crystal  space group  system  theory  remark  result  experiment
HfTiGe₂Si₂  C2, #5  +1.2% biaxial strain in the (001) plane  PBEsol  -  mean atomic volume 15.9 Å³/atom  -
HfSiTe  P4/nmm, #129  -  LDA  doubtful  electronic DOS g(E_F) 0.109 states/eV per atom  -
Au₇Ag  Pmmm, #47  +0.75% uniaxial strain along [001]  EAM (force field)  -  mean atomic volume 16.9 Å³/atom  -
NbP  P6₃/mmc, #194  started as NiAs type  PBEsol  -  bulk modulus 200 GPa  NbP (I41md): bulk modulus 207 GPa (synchrotron XRD in a diamond anvil cell)
LaB6  Pm-3m  -  r2SCAN  -  cell parameter a 4.152 Å; theoretical density 4.727 g cm⁻³; avg. NN distance r_NN 1.859 Å; smallest first-neighbour distance of lanthanum 3.051 Å; maximum distance from La to its first-shell neighbors 3.051 Å  a = 4.156 Å (cubic hexaboride), density 4.72 g/cm³ (cubic, CsCl type)
MgCuO2  Pm  -  r2SCAN  -  net magnetization 0.25 μ_B/atom  -
NiAg  R-3m  -  PBE  -  cell parameter a 2.741 Å; cell parameter along the c axis 13.22 Å; theoretical density 9.652 g cm⁻³; avg. NN distance r_NN 2.712 Å; smallest first-neighbour distance of silver 2.712 Å; maximum distance from Ag to its first-shell neighbors 2.741 Å  -
FeSn₂  Fmmm, #69  -1% uniaxial strain along [001]  PBE  -  electronic density of states near the Fermi level (within about 0.4 eV) 0.535 states/eV per atom; maximum site-projected spin moment 1.849 Bohr magnetons; energy relative to the unstrained structure 1.003 meV atom⁻¹; uniaxial stress (tension positive) -1.744 GPa  unstrained FeSn2 (tetragonal, I4/mcm): ordered moment 1.6 μB (for Fe, neutron diffraction)
CdO  F4̄3m, #216  -  HSE06  -  calculated electronic band gap 1.00 eV  CdO (Fm-3m): optical gap 2.5 eV (direct)
epsilon-Ag₂V₄O₁₁  -  +3% uniaxial strain along [001]  PBE  -  maximum distance from Ag to its first-shell neighbors 2.469 Å; ⟨ε_⊥⟩ -0.943 %  -
β-CuCl  -  -1% uniaxial strain along [1-100]  PBE+D3(BJ)  -  energy relative to the unstrained structure 0.063 meV atom⁻¹; uniaxial stress (tension positive) -0.137 GPa  -
rock-salt PbSe  Fm-3m  -  r2SCAN  -  bulk modulus 54 GPa  bulk modulus 47.7 GPa (cubic, from single-crystal elastic constants)
Hf₃ZrO₈  P4̄m2, #115  -  PBEsol  -  cell parameter a 3.561 Å; cell parameter along the c axis 10.29 Å; theoretical density 9.611 g cm⁻³; avg. NN distance r_NN 2.062 Å; smallest first-neighbour distance of zirconium 2.070 Å; maximum distance from Zr to its first-shell neighbors 2.070 Å  -
GeSc₂Te₄  -  two-dimensional (2D) nanosheet  PBEsol  -  electron affinity 4.56 eV  -
GeSi₃O₈  C2, #5  -  LAK  doubtful: it includes the strain energy of another functional's geometry  formation enthalpy -2.75 eV/atom  -
TiMoTe₄  P6̄m2, #187  -  rev-vdW-DF2  -  cell parameter a 3.624 Å; cell parameter along the c axis 13.77 Å; theoretical density 6.937 g cm⁻³; avg. NN distance r_NN 2.756 Å  -
In₄SeS₃  P3̄m1, #164  +2% biaxial strain in the (0001) plane, other dimensions held  r2SCAN+D3(BJ)  -  hole eff. mass (directional harmonic avg.) 0.289 m_e; energy relative to the unstrained structure 6.673 meV atom⁻¹; average in-plane stress (σ_xx + σ_yy)/2 (tensile > 0) 1.937 GPa  -
Cd₇S₆Se  R3m, #160  -  MS2  doubtful: it includes the strain energy of another functional's geometry  formation enthalpy -0.60 eV/atom  -
PbHfO3  Pbam  +0.5% uniaxial strain along [010]  PBE  -  maximum distance from Hf to its first-shell neighbors 2.179 Å; ⟨ε_⊥⟩ -0.150 %  -
In₂GeSiO₇  Cm, #8  -2% biaxial strain in the (001) plane  HSE06@PBE  -  calculated minimum direct band gap 4.543 eV  -
PbCu₃Cr₄O₁₂  R3̄, #148  -  r2SCAN  -  net magnetization 0.25 μ_B/atom  -
AlBAs₂  P4̄m2, #115  -  PBEsol  -  lowest optical-branch frequency at the BZ center (negative for an imaginary mode) 116.2 cm-1  -
TaN  P6₃/mmc, #194  on the lattice of ZrN  LDA+SOC  -  electronic density of states near the Fermi level (within about 0.2 eV) 0.284 states/eV per atom  -
WMoS₄  P6̄m2, #187  -  PBE0@PBE  -  calculated minimum direct band gap 2.925 eV  Mo0.5W0.5S2 (alloy, P63/mmc): smallest direct gap 1.86 eV (300 K, A exciton transition energy, exciton binding not added)